First-principles data

We ran r2SCAN+rVV10, against HSE06's band edges on an interstitial N atom in ordered Sn0.125Ge0.875Te (R3m) and found that its defect's deepest level, from the nearer band edge is 0.24 eV.

We ran r2SCAN+rVV10 on Br3FU (C2/m) and found that its shear modulus is 11 GPa and its Young's modulus is 26 GPa.

When chalcopyrite CdSiAs2 (I-42d) is calculated with DFT (r2SCAN), the formation energy is -0.20 eV/atom. Measurements on it find a formation enthalpy of -74.5 kJ/mol.

We ran r2SCAN+rVV10 on Cl6IrNi (P-31c) and found that its elongation of the equilibrium shape is 1, its flatness of the equilibrium shape is 2.86, its share of the equilibrium shape on its main form of face is 52 %, its mean surface energy of the equilibrium shape is 0.26 J/m², its formation energy of a 5 nm particle is -0.807 eV per atom and its sphericity of the equilibrium shape is 0.79.

We ran r2SCAN+U on O32RuSr16V7 (P4/mmm) and found that its formation energy is -2.94 eV/atom.

We ran G0W0 from r2SCAN on RhBO3 (R-3c) (start: r²SCAN) and found that its least direct gap by G0W0 from r2SCAN is 2.90 eV and its excess of the least direct gap over the band gap by G0W0 from r2SCAN is 0.04 eV.

When celsian (Al2BaO8Si2) is calculated with DFT (r2SCAN), the formation energy is -3.28 eV/atom. When Al2BaO8Si2 (phase not stated) is measured, the formation enthalpy is -4222.1 kJ/mol (298 K).

When F6TiZn (R-3) is calculated with DD-r2SCANH with spin-orbit coupling, the excess of the least direct gap over the band gap by DD-r2SCANH is 0.03 eV.

We ran DFT (r2SCAN) on Na2P2S6 (P2_1/m) and found that its density is 2.07 g/cm³, its energy above competing phases is -10 meV/atom and its cohesive energy is 3.35 eV/atom.

We ran hybrid DFT (HSE06) on Sr11PbV24O72 (Pm) and found that its theoretical band gap with spin-orbit coupling is 3.75 eV.

We ran hybrid DFT (HSE06) on Sr2H2Te (I4/mmm) and found that its net magnetic moment is 0.00 μB/atom.

We ran the study of a defect (r2SCAN+rVV10, along one configuration coordinate) on N on S's site in realgar (As4S4) (P21/c) and found that its width of the defect's emission band at half its height, at 300 K is 0.22 eV and its defect's Huang-Rhys factor is 4.5.

When defect chalcopyrite Al2Se4Zn is calculated with hybrid DFT (HSE06), the theoretical least direct gap is 3.36 eV and the theoretical band gap with spin-orbit coupling is 3.22 eV. In experiments on Al2Se4Zn (I-4), the band gap is 3.52 eV (at 13 K, by optical spectroscopy, on a single crystal).

When Gd4K2Na2Nb2O13 (C2/c) is calculated with DFT (r2SCAN), the bulk modulus is 93 GPa.

We ran r2SCAN+rVV10 on Mn2Se6Zr (P-3m1) and found that its formation energy is -0.96 eV/atom.

We ran hybrid DFT (HSE06) on Ga2O3 (Ia-3) and found that its formation energy is -1.92 eV/atom. In experiments on Ga2O3 (C2/m), the formation enthalpy is -259.9 kcal/mol (298 K).